Simulation summary

PBE+D2 run on CdS (space group #225), with the lattice vectors of MnS (remark: doubtful: so small a gap may close between the k-points) finished: computed electronic band gap = 0.0 eV; vs measured: unstrained CdS (hexagonal (greenockite)): band gap 2.42 eV (direct)
r2SCAN meta-GGA run on PdPbO2 (space group #74) finished: computed electronic band gap = 0.0 eV
DFT (PBE) run on RuIr3O8 (space group C2/m), +1.5% shear strain between [001] and [100] finished: computed electronic band gap = 0.0 eV
HSEsol run on Ge2Sc2Te5 (space group #164), under biaxial strain of -2.4% in the (0001) plane finished: computed electronic band gap = 0.8 eV
HSE06@PBE run on γ-Si3N4 finished: computed electronic band gap = 4.8 eV; vs measured: band gap 5.05 eV (γ, spinel)
DFT-LDA run on CsCl-type AuLu, under biaxial strain of +3% in the (001) plane finished: computed electronic band gap = 0.0 eV; vs measured: unstrained AuLu (CsCl type, Pm-3m): band gap 0 eV (a metal, no gap)
r2SCAN0 run on BiTiBaNaO6 (space group #216), 12 GPa finished: computed electronic band gap = 3.9 eV
PBE+D3(BJ) run on VBr2 (space group #164) (remark: not the ground state) finished: computed electronic band gap = 1.1 eV
DFT-LDA run on MnCo4Ni3 (space group P-4m2), +2% uniaxial strain along [001], other dimensions held finished: computed electronic band gap = 0.0 eV
DFT (PBEsol) run on Al12As9SbP2 (space group #6), under biaxial strain of +2.4% in the (010) plane finished: computed electronic band gap = 1.0 eV
HSE06 hybrid DFT run on Ga3P2As (space group #156) finished: computed electronic band gap = 2.0 eV
DFT-LDA run on TiO2 (space group I41/amd), on the lattice of HfO2 finished: computed electronic band gap = 1.8 eV; vs measured: unstrained TiO2 (phase not stated): band gap 3.2 eV (pure)
DFT-LDA run on PbSb2O6-type SrSb2O6 (space group #162), ε_[0001] = -2%, uniaxial finished: computed electronic band gap = 2.8 eV; vs measured: unstrained SrSb2O6 (P-31m): band gap 5.0 eV (powder, optical)
PBE+D3(BJ) run on NbCl5 (space group I4/m) finished: computed electronic band gap = 1.7 eV; vs measured: NbCl5 (C2/m): band gap 2.7 eV
DFT (PBEsol) run on Ti2N2O (space group #9) finished: computed electronic band gap = 1.4 eV
WC run on GeSi7 (space group Pmm2), at 2 GPa finished: computed electronic band gap = 0.4 eV